| crystal | symmetry | system | experiment | method | remark | formation energy [eV per atom] |
|---|---|---|---|---|---|---|
| V2YLaO6 | P4/mmm, #123 | - | - | PBE | not the ground state | -2.75 |
| Al8Mn4V | I4/mmm, #139 | - | - | PBE | - | -0.18 |
| Nb2ScNaO6 | P4/mmm, #123 | - | - | LAK | doubtful: it includes the strain energy of another functional's geometry | -2.57 |
| BaPbSn2O6 | Cm | - | - | MACE-MPA-0+D3(BJ) (machine-learned potential) | - | -2.04 |
| NiVSi | F-43m, #216 | - | - | LDA | doubtful: it includes the strain energy of another functional's geometry | -0.36 |
| NbZrHf2O8 | P-4m2, #115 | - | - | PBEsol | - | -3.27 |
| TaBiCs4Cl12 | R-3m, #166 | - | - | MACE-MPA-0 (machine-learned potential) | doubtful: it relaxed to a cell whose proportions differ from the given one's by over 8% | -1.74 |
| OsTeSe | Pmn2_1, #31 | - | - | PBEsol | - | -0.13 |
| ordered Sc0.8Al0.2N | R-3m, #166 | - | - | PBEsol | doubtful: it includes the strain energy of another functional's geometry | -1.91 |
| Cd4HgSe5 | Imm2 | - | - | r²SCAN | - | -0.66 |
| Cu2CdSiO4 | P-3m1 | - | - | PBEsol | doubtful: it includes the strain energy of another functional's geometry | -0.86 |
| Hf3LaPbLiO9 | P3m1, #156 | - | - | PW91 | doubtful: it includes the strain energy of another functional's geometry | -2.99 |
| Sr2BN2I | R-3m, #166 | - | - | PET-OMAD-S (machine-learned potential) | - | -1.38 |
| Mo2TiWSe8 | Pm, #6 | - | - | PBE+D3(BJ) | - | -0.62 |
| TiAlAs2 | P-4m2 | - | - | SevenNet-l3i5 (machine-learned potential) | - | -0.40 |
| TaHf2 | P-3m1, #164 | - | - | PBE | - | 0.18 |
| chalcopyrite GaCuTe2 | - | - | formation enthalpy -168.2 kJ/mol | PBEsol+D3(BJ) | doubtful: it includes the strain energy of another functional's geometry | -0.17 |
| Mg2Zn2STe3 | Pmm2 | - | - | WC | doubtful: it includes the strain energy of another functional's geometry | -0.64 |
| Pb2CGe | P-4m2, #115 | - | - | PBE | doubtful: it includes the strain energy of another functional's geometry | 0.98 |
| AlB6As7 | Fmm2 | - | - | r2SCAN+rVV10 | doubtful: it includes the strain energy of another functional's geometry | 0.34 |
| ordered GeS0.2Se0.4Te0.4 | Cm, #8 | - | - | revTPSS | doubtful: it includes the strain energy of another functional's geometry | -0.18 |
| AlN | P63/mmc | started as NiAs type | AlN (hexagonal, P63mc): formation enthalpy -318.6 kJ/mol, or -1.651 eV/atom | r²SCAN | - | -1.26 |
| Hf2ZrTaO8 | Pmm2 | - | - | PBE | - | -3.18 |
| MgTeO4 | Cmcm | - | - | PBEsol | - | -1.53 |
| Ni3Mn3SbP2 | P-6, #174 | - | - | PBEsol | doubtful: it includes the strain energy of another functional's geometry | -0.39 |
| ordered GeZr0.5Ti0.5O3 | Pmm2, #25 | - | - | PBE | - | -2.23 |
| NbNaO3 | R3m, #160 | - | NbNaO3 (orthorhombic perovskite, Pbcm): formation enthalpy -1299 kJ/mol (powder, 298 K, oxide melt solution calorimetry with thermochemical cycle) | PBE | - | -2.52 |
| NiSbS3 | C2/m | - | - | rev-vdW-DF2 | - | -0.23 |
| Ti3TaSi4 | Pm, #6 | - | - | PBE | - | -0.70 |
| ordered Hf1.5Ti1.5N2 | R32, #155 | - | - | vdW-DF-cx | doubtful: it includes the strain energy of another functional's geometry | -1.75 |
| Mg2Pd | P6222 | - | - | r²SCAN | doubtful: it includes the strain energy of another functional's geometry | -0.51 |
| MnBi2S4 | R-3m | - | - | MACE-MPA-0 (machine-learned potential) | doubtful: it includes the strain energy of another functional's geometry | -0.39 |